DFT results

At the r2SCAN+U level, Ni2MoO6 [P42/mnm] shows a maximum local moment m_max of 1.10 Bohr magnetons, a net magnetization of 0.00 T and an energy by which FM order is favored over the best competing order of -9 meV per magnetic atom.

According to r2SCAN meta-GGA, Rb3GdSc2O6 [C2/m] (remark: the magnetic order is undecided) has a maximum local moment m_max of 6.85 Bohr magnetons, a net magnetization of 0.43 T and an energy by which FM order is favored over the best competing order of 0.0 meV per magnetic atom.

At the r2SCAN meta-GGA level, Fe2Pd6Cu [P-31m] shows a maximum local moment m_max of 3.41 Bohr magnetons, a net magnetization of 0.76 T, an abs(P(E_F)) of 64 % and an energy by which FM order is favored over the best competing order of 32.6 meV per magnetic atom.

According to r2SCAN meta-GGA, KNi16Be12HgSe4 [P4/mmm] (remark: the magnetic order is undecided) has a maximum local moment m_max of 0.48 Bohr magnetons, a net magnetization of 0.10 T, an abs(P(E_F)) of 2 % and an energy by which FM order is favored over the best competing order of 0.0 meV per magnetic atom.

According to r2SCAN+U, Mo7Si15BPO48 [P1] (remark: the magnetic order is undecided) has a maximum local moment m_max of 1.07 Bohr magnetons, a net magnetization of 0.00 T and an energy by which FM order is favored over the best competing order of -6.1 meV per magnetic atom.

At the r2SCAN+U+rVV10 level, cupric nitrate (Cu(NO3)2) [P-1] (remark: the magnetic order is undecided) shows a maximum local moment m_max of 0.70 Bohr magnetons, a net magnetization of 0.10 T and an energy by which FM order is favored over the best competing order of 0.0 meV per magnetic atom.

At the r2SCAN meta-GGA level, Ni2Pd3Pt [P4/mmm] shows a maximum local moment m_max of 1.03 Bohr magnetons, a net magnetization of 0.45 T, an abs(P(E_F)) of 66 % and an energy by which FM order is favored over the best competing order of 7 meV per magnetic atom.

According to r2SCAN+U, MnFe2Sb2(PO4)5(SO4) [P1] (remark: the magnetic order is undecided) has a maximum local moment m_max of 4.31 Bohr magnetons, a net magnetization of 0.11 T and an energy by which FM order is favored over the best competing order of -4 meV per magnetic atom.

Experiment gives Co2B (I4/mcm) an ordered moment of 0.76 μB (tetragonal I4/mcm, for Co, magnetization). According to r2SCAN meta-GGA, Co2B [I4/mcm] has a maximum local moment m_max of 1.43 Bohr magnetons, an abs(P(E_F)) of 45 % and an energy by which FM order is favored over the best competing order of 46 meV per magnetic atom.

According to r2SCAN meta-GGA, Ni3CoO6 [Ia-3] has a maximum local moment m_max of 0.92 Bohr magnetons, a net magnetization of 0.38 T, an abs(P(E_F)) of 100 % and an energy by which FM order is favored over the best competing order of 5 meV per magnetic atom.

At the r2SCAN meta-GGA level, CdGa32Al3N36 [P3m1] (remark: the magnetic order is undecided) shows a maximum local moment m_max of 0.16 Bohr magnetons, an abs(P(E_F)) of 74 % and an energy by which FM order is favored over the best competing order of 0.0 meV per magnetic atom.

At the r2SCAN meta-GGA level, CsScZr2SbTe [P4mm] shows a maximum local moment m_max of 0.76 Bohr magnetons, a net magnetization of 0.00 T, an abs(P(E_F)) of 0.00 % and an energy by which FM order is favored over the best competing order of -103 meV per magnetic atom.

According to r2SCAN+U, Ba4Cu3O6(O2) [R3m] has a maximum local moment m_max of 0.52 Bohr magnetons, a net magnetization of 0.00 T and an energy by which FM order is favored over the best competing order of -137 meV per magnetic atom.

At the r2SCAN+rVV10 level, GdIn7Se19S [P21] (remark: the magnetic order is undecided) shows a maximum local moment m_max of 6.95 Bohr magnetons, a net magnetization of 0.10 T and an energy by which FM order is favored over the best competing order of 0.0 meV per magnetic atom.

At the r2SCAN+U level, CoSc2O4 [Pnma] shows a maximum local moment m_max of 2.61 Bohr magnetons, a net magnetization of 0.00 T and an energy by which FM order is favored over the best competing order of -1 meV per magnetic atom.

According to r2SCAN+rVV10, Rb2NaGdH6 [Fm-3m] (remark: the magnetic order is undecided) has a maximum local moment m_max of 6.83 Bohr magnetons, a net magnetization of 0.00 T and an energy by which FM order is favored over the best competing order of 0.0 meV per magnetic atom.

At the r2SCAN meta-GGA level, LiZr3Zn4 [Im-3m] (remark: the magnetic order is undecided) shows a maximum local moment m_max of 0.11 Bohr magnetons, a net magnetization of 0.05 T, an abs(P(E_F)) of 36 % and an energy by which FM order is favored over the best competing order of 1 meV per magnetic atom.

At the r2SCAN meta-GGA level, LiMnTe2 [I-42d] shows a maximum local moment m_max of 4.08 Bohr magnetons, a net magnetization of 0.38 T, an abs(P(E_F)) of 100 % and an energy by which FM order is favored over the best competing order of 89.7 meV per magnetic atom.

At the HSE06 hybrid DFT level, Sr4Bi3Mn7AlO24 [R3] shows a maximum local moment m_max of 2.49 Bohr magnetons and a net magnetization of 0.08 T.

Experiment gives Ba2MnMoO6 (Fm-3m) an ordered moment of 3.87 μB (for Mn, in a non-collinear model, at 1.5 K, by neutron diffraction, on a powder). According to r2SCAN+U, double perovskite Ba2MnMoO6 [Fm-3m] has a maximum local moment m_max of 4.22 Bohr magnetons, a net magnetization of 0.00 T and an energy by which FM order is favored over the best competing order of -12 meV per magnetic atom.

At the r2SCAN meta-GGA level, YCrF6 [R-3] (remark: the magnetic order is undecided) shows a maximum local moment m_max of 2.40 Bohr magnetons, a net magnetization of 0.00 T and an energy by which FM order is favored over the best competing order of 0.0 meV per magnetic atom.

According to r2SCAN meta-GGA, InWO3 [Fd-3m] has a maximum local moment m_max of 0.38 Bohr magnetons, a net magnetization of 0.13 T, an abs(P(E_F)) of 86 % and an energy by which FM order is favored over the best competing order of 6.8 meV per magnetic atom.

At the r2SCAN+rVV10 level, PbHg10TcSe4S8 [P1] shows a maximum local moment m_max of 2.09 Bohr magnetons and a net magnetization of 0.06 T.

According to r2SCAN+rVV10, NaScMg2Hf2 [P-6m2] (remark: the magnetic order is undecided) has a maximum local moment m_max of 0.06 Bohr magnetons, a net magnetization of 0.03 T, an abs(P(E_F)) of 2 % and an energy by which FM order is favored over the best competing order of 0.2 meV per magnetic atom.